Calculations on Fe<sub>9</sub>Ge (#12) ([001] axis strained uniaxially by +2.4%) with MACE-MPA-0 (machine-learned potential) yield a volume of 12.1 Å³/atom. Calculations on antiperovskite Ba3SnO (Pm-3m) (at 6 GPa) with WC+SOC yield a computed band gap of 0.00 eV. With DFT-HSE06, we obtain for BaHg<sub>2</sub> (#74) an elastic Debye temperature of 88.99 K. With PET-OMat-S (machine-learned potential), we obtain for AgCu<sub>4</sub>NiSn<sub>2</sub> (#25) a formation energy of 0.00 eV/atom. With BEEF-vdW, we obtain for YGaO<sub>3</sub> (#221) (keeping the LaGaO<sub>3</sub> lattice) a mean electron effective mass of 0.56 m_e. Calculations on SrZrO3 (Pnma) with DFT-PBEsol yield a mean electron effective mass of 0.68 m_e. Calculations on Pt<sub>3</sub>GeS<sub>4</sub> (#25) (keeping the Ni<sub>3</sub>GeS<sub>4</sub> lattice) with DFT-r2SCAN yield a computed band gap of 0.00 eV. With rev-vdW-DF2, we obtain for WMo<sub>3</sub>S<sub>6</sub>Se<sub>2</sub> (#44) a computed band gap of 0.81 eV. With DFT-PBEsol, we obtain for RbAmO<sub>2</sub>F<sub>2</sub> (#166) (+2.25% (11-20) biaxial strain) (remark: doubtful) a density of states within about 0.2 eV of the Fermi level of 0.925 states/eV per atom and a spin polarisation near the Fermi level of 100 %. Calculations on kyanite (Al<sub>2</sub>SiO<sub>5</sub>) (#2) ([100] axis strained uniaxially by -2.4%) with PBE0@PBE yield a computed smallest direct gap of 8.734 eV. As measured, unstrained Al2SiO5 (kyanite, P-1) has a band gap of 9.4 eV (300 K, normal-incidence specular reflectance). With SCAN, we obtain for CaRuFeP<sub>2</sub> (#119) a formation energy of -0.85 eV/atom. Calculations on L12 Fe<sub>3</sub>Pt (#221) with DFT-r2SCAN yield a density of states within about 0.2 eV of the Fermi level of 0.959 states/eV per atom, a mean Fermi velocity of 3.057 10⁵ m/s, a spin polarisation near the Fermi level of -79.55 % and a largest spin moment on one atom of 3.050 μB. As measured, it has an ordered moment of 2.7 μB (ordered fcc, for Fe). Calculations on Fe2Mn (C2/m) with HSE03 yield a density of states within about 0.4 eV of the Fermi level of 0.446 states/eV per atom and a largest spin moment on one atom of 3.394 μB. Calculations on Zr2IrGa3 (R-3m) with DFT-r2SCAN yield a formation energy of -0.71 eV/atom. Calculations on MgZnSn<sub>2</sub>As<sub>4</sub> (#39) with SevenNet-0 (machine-learned potential) yield a bulk modulus of 47 GPa. With GLLB-SC, we obtain for Se<sub>2</sub>S (#5) a mean electron effective mass of 0.36 m_e. Calculations on TiNBr (#166) (-0.75% (0001) biaxial strain) with TASK yield a hole mass (harmonic mean over directions) of 1.139 m_e. With DFT-r2SCAN, we obtain for ordered Mg<sub>0.125</sub>Zn<sub>0.875</sub>S (#121) a density of 3.850 g/cm³, a mean distance to the nearest neighbour of 2.341 Å, a lattice constant a of 5.420 Å, a lattice constant c of 21.68 Å and a mean distance from the S site to its 4 nearest neighbours of 2.347 Å. Calculations on HfCl<sub>4</sub> (#13) (under biaxial strain of +2% in the (001) plane, other dimensions fixed) with SCAN yield a mean electron effective mass of 2.81 m_e. Calculations on CoPt<sub>5</sub>Zn<sub>4</sub> (#123) (+0.5% (001) biaxial strain) with DFT-r2SCAN yield a density of states within about 0.2 eV of the Fermi level of 0.322 states/eV per atom, a spin polarisation near the Fermi level of -30.77 %, a largest spin moment on one atom of 2.245 μB, an energy relative to the unstrained cell of 0.534 meV/atom and a mean in-plane stress, positive in tension of 1.207 GPa. With AM05, we obtain for Mg<sub>2</sub>ZrRh<sub>4</sub>Ge (#123) a density of states within about 0.2 eV of the Fermi level of 0.276 states/eV per atom. Calculations on Ag<sub>3</sub>CoCu<sub>6</sub>Al<sub>2</sub> (#8) (keeping the Ru<sub>3</sub>CoCu<sub>6</sub>Al<sub>2</sub> lattice) with DFT-r2SCAN yield a density of states within about 0.4 eV of the Fermi level of 0.318 states/eV per atom, a spin polarisation near the Fermi level of -11.59 % and a largest spin moment on one atom of 1.895 μB. With EAM (force field), we obtain for Ta<sub>3</sub>Co<sub>3</sub>Cu<sub>4</sub> (#156) a shear modulus (Hill average) of 27.96 GPa, a Young's modulus (Hill average) of 78.78 GPa, an elastic constant C11 of 188.8 GPa, an elastic constant C12 of 168.9 GPa, an elastic constant C13 of 86.34 GPa and an elastic constant C33 of 235.1 GPa. With DFT-HSE06, we obtain for pyrochlore Lu<sub>2</sub>V<sub>2</sub>O<sub>7</sub> (at 6 GPa) a largest spin moment on one atom of 0.996 μB. In experiments on Lu2V2O7 (Fd-3m) at ambient pressure, the ordered moment is 0.95 μB (powder, for V, 5 K, SQUID saturation moment per V).